| Crystal | Symmetry | Case | Theory | Remark | Result | measured |
|---|---|---|---|---|---|---|
| NbCuNi₆ | Cmmm | (001)-plane biaxial strain: -3%, cell clamped out of plane | HSE12 | - | calculated band gap 0.00 eV | - |
| KBiNb2O6 | P4mm | - | HSE06 | - | formation energy -2.08 eV per atom | - |
| ScGaAl₂N₄ | R3m | +2.25% (0001) biaxial strain | PBEsol | - | energy relative to the unstrained cell 13.27 meV/atom; mean in-plane stress, positive in tension 8.108 GPa | - |
| Pt₉Al₂Ga | P3̄m1 | - | r²SCAN | - | lowest optical phonon at the zone centre (negative if imaginary) 36.61 cm⁻¹ | - |
| NbRhPtZn | F222 | - | AM05 | - | calculated band gap 0.00 eV | - |
| GaAlN2 | R3m | -1% biaxial strain in the (0001) plane | HSE06 | - | calculated smallest direct gap 4.097 eV | - |
| 1T-palladium disulfide | - | cell parameters taken from PdSe₂ | LDA | without LO-TO splitting | highest zone-center phonon frequency 292 cm⁻¹ | PdS2 (Pbca): highest zone-centre phonon = 482 cm⁻¹ (film, 10 nm, polarized Raman) |
| Sr₃SSe₂ | P3̄m1 | - | PBEsol | - | mean electron effective mass 0.38 electron masses | - |
| B1 magnesium oxide | - | +3% [001]/[110] shear strain | AM05 | - | calculated smallest direct gap 4.577 eV | unstrained MgO (Fm-3m): band gap = 7.7 eV (approximate) |
| ScPS | P4/nmm | cell parameters taken from ScAsS | PBEsol | without LO-TO splitting | highest zone-center phonon frequency 261 cm⁻¹ | - |
| HfSnO₄ | C2/c | (100)-plane biaxial strain: +1.5%, cell clamped out of plane | HSE06 | - | calculated band gap 4.66 eV | - |
| ordered GaP₀.₈Sb₀.₂ | Imm2 | - | r2SCAN+D4 | - | formation energy -0.42 eV per atom | - |
| CuGeF₆ | P1̄ | -0.5% (001) biaxial strain | PBEsol+DMFT | - | largest lasting moment of a d shell in the paramagnet 0.972 μB; largest instantaneous moment of a d shell 0.988 μB | - |
| VFe₃ | Pm3̄m | uniaxial [111] strain of +1% | r2SCAN+SOC | doubtful | net magnetic moment 1.19 μB per atom | - |
| AgInAt4 | I-4 | +1.6% biaxial strain in the (001) plane, other dimensions held | PBEsol | doubtful | mean electronic relative permittivity 6.112; long-wavelength refractive index (mean over directions) 2.472 | - |
| GeSi₅ | P3m1 | -1.5% (0001) biaxial strain | r²SCAN | - | lattice constant a 3.813 Å; lattice constant c 9.534 Å; density 2.947 g/cm³; mean distance to the nearest neighbour 2.344 Å; shortest distance from Si to its first shell of neighbours 2.340 Å; longest distance from Si to its first shell of neighbours 2.398 Å | - |
| CaZnAsCl | R3̄m | - | HSE06+D3(BJ) | - | volume 22.4 Å³ per atom | - |
| V₄SiS₈ | F4̄3m | - | rMS-RPBEl | - | net magnetic moment 0.31 μB per atom | - |
| Ta₃W | Immm | - | HSEsol+SOC | - | volume 17.1 Å³ per atom | - |
| KCaBiI₆ | P312 | +1.6% (0001) biaxial strain | DD-RSH-CAM | - | calculated smallest direct gap 4.559 eV | - |
| chalcopyrite copper gallium telluride | - | - | SCAN | - | calculated band gap 0.47 eV | band gap = 1.24 eV (at about 300 K) |
| FrBiF₆ | R3̄ | - | SOGGA | without LO-TO splitting | highest zone-center phonon frequency 531 cm⁻¹ | - |
| Sr₂IrH₅ | I4mm | - | PET-OMAD-S (machine-learned potential) | - | lowest optical phonon at the zone centre (negative if imaginary) 119.9 cm⁻¹ | - |
| ScHf₄Ti | Amm2 | - | HSE06 | - | density of states within about 0.4 eV of the Fermi level 0.559 states/eV per atom; shear modulus (Hill average) 65.40 GPa; Young's modulus (Hill average) 161.3 GPa; highest zone-centre vibration of the computed cell 237.1 cm⁻¹; energy of mixing from ScTi5 and ScHf5 in the P-62m structure 20.99 meV/atom; Poisson's ratio (Hill average) 0.233 | - |